Simulation summary

In experiments on Pb7O4(BO3)Br3 (C2/c), the volume is 21.17 Å³/atom (293 K, diffraction). At the optB88-vdW level, Pb7O4(BO3)Br3 in C2/c shows a V/N of 21.9 Å^3/atom. When ThS (Fm-3m) is measured, the volume is 22.93 Å³/atom (diffraction). According to optB88-vdW, NaCl-type thorium monosulfide has a V/N of 23.5 Å^3/atom. Measurements on TlCr5Se8 (C2/m) find a volume of 20.76 Å³/atom (diffraction). According to DFT (PBE), pseudo-hollandite TlCr5Se8 has a V/N of 21.3 Å^3/atom. According to r²SCAN0, beta-germanium(IV) nitride in P63/m has a V/N of 12.1 Å^3/atom. According to PBE+U, PdCrO2 in R-3m has a V/N of 11.6 Å^3/atom. As measured, Nd2Zr2O7 (Fd-3m) has a volume of 13.86 Å³/atom (diffraction). At the revPBE level, pyrochlore neodymium zirconate shows a V/N of 14.4 Å^3/atom. Experimentally, CuFe2S3 (Pnma) has a volume of 18.65 Å³/atom (diffraction). According to rev-vdW-DF2, cubanite (CuFe2S3) in Pnma has a V/N of 17.6 Å^3/atom. According to vdW-DF3-opt2, full-Heusler Co2FeGe has a V/N of 11.5 Å^3/atom. According to DFT (PBEsol), tetragonal CsPb2Br5 in I4/mcm has a V/N of 33.5 Å^3/atom. Experimentally, LuFe2O4 (R-3m) has a volume of 12.34 Å³/atom (diffraction). According to RPBE, LuFe2O4 in R-3m has a V/N of 12.7 Å^3/atom. In experiments on SrGeO3 (C2/c), the volume is 15.91 Å³/atom (293 K, diffraction). According to r2SCAN meta-GGA, SrGeO3 (strontium germanate) in Pm-3m has a V/N of 11.0 Å^3/atom. Experimentally, CdIn2S4 (Fd-3m) has a volume of 22.48 Å³/atom (diffraction). At the DFT (PBE) level, CdIn2S4 in Fd-3m shows a V/N of 23.9 Å^3/atom.